Simulation summary

formula	symmetry	case	measured	method	result
GaAl5P6	Cm	-	-	DFT-PBEsol	crystallographic density D$_x$ 2.647 g/cm³; mean NN distance 2.366 angstrom; lattice parameter a 16.84 angstrom; b lattice parameter 3.866 angstrom; cell parameter along the c axis 7.731 angstrom; conventional unit cell angle β 103.3 deg
Cd$_2$InN	Cmcm, no. 63	-	-	DFT-PBE	crystallographic density D$_x$ 7.061 g/cm³; mean NN distance 2.473 angstrom; lattice parameter a 3.544 angstrom; b lattice parameter 21.55 angstrom; cell parameter along the c axis 4.355 angstrom; mean distance between the Cd site and its first-shell neighbors 2.382 angstrom
CuSnO$_2$	P4/nmm, no. 129	-	-	rev-vdW-DF2	crystallographic density D$_x$ 6.050 g/cm³; mean NN distance 2.025 angstrom; lattice parameter a 3.825 angstrom; cell parameter along the c axis 8.040 angstrom; ⟨d⟩ from the Cu site to its 4 NNs 1.953 angstrom
Cd5SSe2Te2	Imm2	-	-	DFT-PBEsol	crystallographic density D$_x$ 7.034 g/cm³; mean NN distance 2.789 angstrom; lattice parameter a 4.018 angstrom; b lattice parameter 5.785 angstrom; cell parameter along the c axis 20.46 angstrom; ⟨d⟩ from the Cd site to its 6 NNs 2.881 angstrom
GaAl2N3	P3m1	P3m1 order with 17% unlike pairs	-	DFT (LDA)	crystallographic density D$_x$ 4.347 g/cm³; mean NN distance 1.894 angstrom; lattice parameter a 3.115 angstrom; cell parameter along the c axis 15.07 angstrom
Hf$_2$TiN$_3$	P2/m, no. 10	-	-	DFT-PBE	crystallographic density D$_x$ 11.17 g/cm³; mean NN distance 2.207 angstrom; lattice parameter a 5.469 angstrom; b lattice parameter 3.153 angstrom; cell parameter along the c axis 7.708 angstrom; conventional unit cell angle β 90.01 deg
beta-LiAg	Pm-3m, no. 221	-	density = 5.99 g/cm³ (CsCl type), a = 3.17 Å (β, cP2)	DFT-PBEsol	crystallographic density D$_x$ 6.334 g/cm³; mean NN distance 2.694 angstrom; lattice parameter a 3.111 angstrom; ⟨d⟩ from the Li site to its 8 NNs 2.694 angstrom
Rh	Fm-3m	-	density = 12.45 g/cm³ (fcc), a = 3.803 Å (fcc)	DFT-PBEsol	crystallographic density D$_x$ 12.66 g/cm³; lattice parameter a 3.779 angstrom